When orthorhombic Mg<sub>7</sub>Gd in #63 is calculated with PBE, the volume per atom is 24 Å3/atom.
We ran r²SCAN on orthorhombic VMg<sub>2</sub>BiO<sub>6</sub> in #63 and found that its volume per atom is 13 Å3/atom.
When orthorhombic GaNa<sub>3</sub>GeO<sub>5</sub> in #33 is calculated with r2SCANh, the volume per atom is 13 Å3/atom.
We ran r2SCAN+rVV10 on tetragonal PdRe<sub>4</sub>Ta<sub>12</sub>Se<sub>2</sub> in #139 (spin-unpolarized) and found that its volume per atom is 17 Å3/atom.
When trigonal Zr<sub>3</sub>O<sub>9</sub>S in #147 is calculated with r2SCAN+rVV10, the volume per atom is 14 Å3/atom. Measurements on Zr3O9S (P-3) find a volume of 13.59 Å³/atom (diffraction).
When orthorhombic TaBaLiSe<sub>4</sub> in #23 is calculated with r2SCANh, the volume per atom is 30 Å3/atom.
When monoclinic TiCuY<sub>2</sub>O<sub>6</sub> in #14 is calculated with r2SCAN+U, the volume per atom is 11 Å3/atom.
When orthorhombic TlAuNa in #63 is calculated with PBE0, the volume per atom is 24 Å3/atom.
We ran HSE06 on Ba2OTe in P3121 and found that its volume per atom is 37 Å3/atom. In the lab, Ba2OTe (P4/nmm) shows a volume of 31.49 Å³/atom (200 K, diffraction).
When orthorhombic Cd<sub>2</sub>GeSe<sub>4</sub> in #31 is calculated with HSEsol, the volume per atom is 27 Å3/atom.
When orthorhombic Rh<sub>2</sub>Se<sub>3</sub> in #60 is calculated with r²SCAN, the volume per atom is 18 Å3/atom.
When CuFe2O4 in P4122 is calculated with r²SCAN, the volume per atom is 10 Å3/atom.